1. ZrSSe in P3m1: PBE+D3(BJ) bulk elastic modulus 38 GPa
2. K<sub>3</sub>Cl<sub>2</sub>I in P-6m2, 4 GPa: r²SCAN effective mass of electrons 0.43 m_0
3. MnSe in Pmc21, -3% uniaxial strain along [100], other dimensions held: LDA (remark: doubtful) calculated electronic band gap 0.7 eV [expt.: unstrained MnSe (NaCl type, Fm-3m): band gap = 2.5 eV]
4. B<sub>2</sub>Al<sub>3</sub>P<sub>4</sub>As in R3m: PET-MAD-S 1.6 (machine-learned potential) lowest optical-branch frequency at the BZ center (negative for an imaginary mode) 69.45 cm⁻¹
5. GaAs (gallium monoarsenide), [110]–[001] shear strain: +6.75%: PBEsol (remark: without LO-TO splitting) maximum zone-center phonon frequency (no LO-TO splitting) 275 cm⁻¹ [expt.: unstrained GaAs (F-43m): highest zone-centre phonon = 269.1 cm⁻¹ (polycrystal, 295 K, micro-Raman)]
6. TiSi<sub>2</sub>O<sub>6</sub> in C222: r²SCAN calculated lowest direct band-gap energy E<sub>dir</sub> 4.679 eV
7. Y<sub>2</sub>ScIn<sub>3</sub>N<sub>6</sub> in C2: PBEsol (remark: doubtful) reciprocal of the direction-averaged inverse hole effective mass 0.529 m_0
8. GaAl<sub>5</sub>PAs<sub>5</sub> in Cm: MACE-MPA-0 (machine-learned potential) Hill-averaged shear modulus G<sub>H</sub> 36.53 GPa, modulus of elasticity (Hill average) 95.59 GPa, VRH Poisson's ratio 0.308, H<sub>V</sub> (empirical estimate) 5.516 GPa, longitudinal wave velocity of the polycrystalline aggregate 5.985 km s⁻¹, transverse elastic wave velocity in the polycrystal 3.150 km s⁻¹